compound	space group	case	theory	remark	result	experiment
InAlAsBi	Pmm2, #25	-	GGA-PBEsol	-	cell length a 4.342 Å; b 4.413 Å; c-axis length 6.223 Å	-
TaTiSi2	-	film with its surfaces parallel to the (100) planes, around 10 Å in thickness, indices relative to the ordered structure's axes, outermost Ti exchanged for W	DFT-LDA	-	electron work function 4.6 eV	-
ZrTi2N3	Immm, #71	-	PET-MAD-S 1.6 (machine-learned potential)	without LO-TO splitting	maximum zone-center phonon frequency (no LO-TO splitting) 553 1/cm	-
B1 titanium carbide	-	(001) surface, film 8.6 angstroms in thickness	DFT-LDA	-	density of electronic states g(E) within roughly 0.2 eV on either side of the Fermi level 0.180 states/eV per atom	-
ordered In0.75Al0.25P0.75As0.25	R3m, #160	neutral P monovacancy (V_P), 32-atom supercell	WC	doubtful: the moment doesn't fit the electron count, so bands are partly filled on this k-mesh	total spin moment per cell 0.731 μB; largest atomic spin magnetic moment 0.200 μB	-
GaSbTe3	R3m, #160	isolated sheet, 3L	PBEsol+D3(BJ)	doubtful	electron work function 4.8 eV	-
HfO2	Pca21	(100) surface, 7.9 Å film	PW91	-	electron affinity 3.0 eV	HfO2 (phase not stated): electron affinity = 2.5 eV
titanium trialuminide	Cmmm, #65	neutral Al monovacancy (V_Al) (next to 10 Al and 2 Ti), 36-atom supercell	r2SCAN meta-GGA	-	density of electronic states g(E) within roughly 0.4 eV on either side of the Fermi level 0.486 states/eV per atom	-
BiSb3Te6	Cm, #8	isolated sheet, 1 monolayer	revPBE+D3(BJ)	-	VBM depth below vacuum 5.0 eV	-
CsMn2P2	I4/mmm, #139	-	GGA-PBEsol	-	density of electronic states g(E) within roughly 0.4 eV on either side of the Fermi level 0.673 states/eV per atom; spin polarization ratio near the Fermi energy -59.52 %; largest atomic spin magnetic moment 1.674 μB	ordered moment = 2.94 μB (for Mn, at 3.5 K, by neutron diffraction, on a powder)
YRe2SiC	Cmcm	-	GGA-PBEsol	-	enthalpy of formation -0.5 eV/atom	-
CoCu3	Cmcm, #63	-	MEAM (force field)	-	lowest zone-center optical phonon frequency (negative if imaginary) 114.6 1/cm	-
Ga2Al3PSb4	R3m	(11-20) surface, 4.2 Å film	r2SCAN meta-GGA	-	avg. NN distance rNN 2.516 Å; film thickness t from the outermost nuclear positions 2.860 Å; minimum distance between any two atoms 2.287 Å	-
Pt2Ni2Cd3Sn3	Pm, #6	-	GGA-PBE	-	cell length a 5.500 Å; b 4.487 Å; c-axis length 7.919 Å; theoretical density 10.20 g/cm^3; avg. NN distance rNN 2.674 Å; conventional-cell β 90.12 degrees	-
alpha-cristobalite silica	-	(100) surface, film 7.6 angstroms in thickness	PBE+D3	-	specific surface energy 0.9 J m-2	SiO2 (phase not stated): mean surface energy = 0.287 J/m²
MnFeNi	P3m1, #156	(11-20) surface, film 6.1 angstroms in thickness	vdW-DF-C09	doubtful	density of electronic states g(E) within roughly 0.2 eV on either side of the Fermi level 1.606 states/eV per atom	-
Na3TaSb2O9	P-3m1, #164	-	SevenNet-l3i5 (machine-learned potential)	-	isotropic shear modulus μ (Hill approximation) 106.7 GPa; modulus of elasticity (Hill average) 265.1 GPa; Γ-point frequency of the computational cell's topmost phonon branch 904.1 1/cm; ν (Hill average) 0.242; longitudinal wave speed cL in a polycrystal 7.442 km/s; S-wave velocity of the polycrystalline material 4.342 km/s	-
MnSb	-	(11-20) film, about 8 Å thick	GGA-PBEsol	-	density of electronic states g(E) within roughly 0.2 eV on either side of the Fermi level 0.658 states/eV per atom; spin polarization ratio near the Fermi energy -8.68 %; largest atomic spin magnetic moment 3.357 μB	-
Cr3Si	Fm-3m	Mo substituting for Cr (next to 4 Cr and 4 Si), 1 in 24	GGA-PBEsol	-	density of electronic states g(E) within roughly 0.4 eV on either side of the Fermi level 0.957 states/eV per atom; spin polarization ratio near the Fermi energy -8.38 %; largest atomic spin magnetic moment 0.765 μB	-
SnGe5C6	P31m, #157	-	DFT-LDA	-	atomic volume 12 Å^3/atom	-
ordered In0.75Al0.25P	P3m1, #156	(11-20) surface, film 10.2 angstroms in thickness	GGA-PBEsol	-	VBM depth below vacuum 5.4 eV	-
ordered Zr0.5Ti0.5GeSi	C2, #5	(100) surface, film 8.7 angstroms in thickness	GGA-PBEsol	-	specific surface energy 1.7 J m-2	-
ordered LuSe0.25S0.75	Pm-3m, #221	-	r2SCAN meta-GGA	-	enthalpy of formation -2.0 eV/atom	-
ordered Ga0.25Al0.75P0.25As0.75	Cm, #8	(010) surface, film 4.0 angstroms in thickness	PBEsol+D3(BJ)	-	VBM depth below vacuum 5.6 eV	-
Al2NP	R-3m, #166	(11-20) surface, film 4.7 angstroms in thickness	DFT-LDA	-	electron work function 5.0 eV	-
TiCrCN	R3m, #160	(11-20) surface, film 5.9 angstroms in thickness	GGA-PBEsol	not the ground state	density of electronic states g(E) within roughly 0.2 eV on either side of the Fermi level 0.697 states/eV per atom; largest atomic spin magnetic moment 0.000 μB	-
MnZn	Pm-3m, #221	(110) surface, film 8.3 angstroms in thickness	DFT-LDA	-	density of electronic states g(E) within roughly 0.2 eV on either side of the Fermi level 0.922 states/eV per atom; spin polarization ratio near the Fermi energy -59.49 %; largest atomic spin magnetic moment 3.615 μB	-
RbAgO	I4/mmm, #139	Pb incorporated on the Ag sublattice (Pb_Ag), 1/12 substitution	PBE0	-	theoretical widest DOS gap near the Fermi level EF 1.762 eV; theoretical energy gap between occupied and unoccupied states 1.556 eV; largest atomic spin magnetic moment 0.210 μB	-
MgZnHgTe3	Imm2, #44	(100) surface, film 11.2 angstroms in thickness	DFT-LDA	-	VBM depth below vacuum 5.4 eV	-
WSSe	Cm, #8	isolated sheet, 3L	rev-vdW-DF2	doubtful	electron affinity 4.0 eV	-
PdNiGeSi	Pmn21	(100) surface, 6.7 Å film	r2SCAN meta-GGA	-	electron work function 4.6 eV	-
Cd2HgSe2S	P3m1, #156	-	GGA-PBE	-	atomic volume 29 Å^3/atom	-